First-principles data

Th3Be2P3H in P-62m by the learned potential PET-MAD, at its own relaxed structure and not DFT's → mean atomic volume of the MLFF-optimized structure 18.03 Å³/atom, formation energy ΔEf with structures relaxed and evaluated by a machine-learned interatomic potential -1.091 eV atom⁻¹, machine-learned force field energy above the hull of competing phases at MLFF-optimised geometries 99 meV per atom
strontium nickel fluoride (SrNiF₆) in R3̄ by r²SCAN+U → crystal density 4.55 g cm⁻³, ΔE vs. competing phases -96 meV per atom
IrI₃ (iridium triiodide) in C2/m by r²SCAN+rVV10 → volume 32.8 Å³/atom
LiSCN (lithium sulfocyanate) in C2/m by r²SCAN+rVV10 (remark: without LO-TO splitting) → highest-frequency Γ mode without LO–TO splitting 2109 cm^-1
BiInSe2I in R3m by r²SCAN+rVV10 → crystal density 6.21 g cm⁻³, ΔE vs. competing phases 14 meV per atom, cohesive energy 2.95 eV atom⁻¹
LiYI4 in P2/m by r²SCAN+rVV10 → CBM effective mass 0.82 m0
Rb₆OSe₂ in Fm3̄m by HSE06+D3 → magnetization M 0.00 Bohr magnetons per atom
BaInGe in P3m1 by DFT-PBEsol → logarithmically averaged phonon energy ħω_log 7.1 meV, λL (clean limit) 76 nm, clean-limit coherence length 198 nm, superconducting gap anisotropy on the Fermi surface 40 %, electron–phonon coupling constant times mean square phonon energy 57 meV²
tin tantalum sulfide (Sn₂TaS₂) in R3m, wavelength: 633, thickness: 10 by PBE, from the optical spectrum → free-carrier plasma energy 5.27 eV
CsLaW₂O₈ (cesium lanthanum double tungstate) in R3̄ by DFT-r2SCAN → electronic dielectric constant 2.95, min ω_opt(Γ) 29 cm^-1, highest zone-centre vibrational frequency including the LO shift 980 cm^-1
ruthenium rhodium antimonide (RuRhSb₂) in P2₁/c by DFT-r2SCAN → crystal density 10.03 g cm⁻³, ΔE vs. competing phases -13 meV per atom, cohesive energy 4.58 eV atom⁻¹, DOS at EF 0.15 per eV per atom
barium tungsten oxide (Ba₃W₂O₉) in R3̄m by DFT-r2SCAN → electronic dielectric permittivity εel (r2SCAN meta-GGA) 4.49
K3NbSe4 in Pnma by DFT-HSE06 → calculated energy band gap 2.66 eV
TlReO₄ (thallous perrhenate) in P2₁ by DFT-r2SCAN → static relative permittivity 9.2
RbH₂I₂Br in Cm by r²SCAN+rVV10 → magnetization M 0.00 Bohr magnetons per atom
YMg2ZnN3 in P63/mmc by DD-r²SCANH with spin-orbit coupling → offset of the lowest direct gap above the band gap computed with DD-r²SCANH 0.00 eV
scandium tantalum sulfide (ScTaS₄) in P2/c by a learned potential, which relaxed it where DFT didn't → relaxed volume (MLIP only) 20.93 Å³/atom, MLFF formation energy at the MLFF-optimized geometry -1.502 eV atom⁻¹, energy above the hull after geometry optimization with a machine-learning force field alone 27 meV per atom
NaBiTi₂O₆ (BNT) in R3 by r²SCAN, an upper bound → energy gain from the polar distortion 28.6 meV per atom, polarization switching barrier 28.6 meV per atom
RbPb3O3F3 in R3 by r²SCAN+rVV10 → magnetization M 0.00 Bohr magnetons per atom
Th3Ti2N6 in I4/mmm by DFT-PBEsol → volume 13.6 Å³/atom
sodium cobalt gold oxide (NaCo₂AuO₄) in P6̄m2, temperature: 300 by Boltzmann equation in PET-MAD, on a structure that the potential relaxed and DFT didn't → MFP below which phonons contribute 50% of κ_lat at 300 K (ML potential, BTE) 34.0 nm
ZrTiAs in I4/mmm by r²SCAN+rVV10 → majority-minus-minority spin polarisation of the current 0.0 %
cesium silver titanium sulfide (CsAg₃TiS₄) in P4̄3m by r²SCAN, of the electrons alone, at long wavelengths → optical anisotropy Δn 0.000, optical index n 2.175
TeO₂ (tellurium(IV) oxide) in P2₁2₁2₁ by r²SCAN+D4 (remark: without LO-TO splitting) → highest-frequency Γ mode without LO–TO splitting 814 cm^-1 [experiment: TeO2 (P43212): highest zone-centre phonon 786 cm⁻¹ (single crystal, 85 K, Raman scattering)]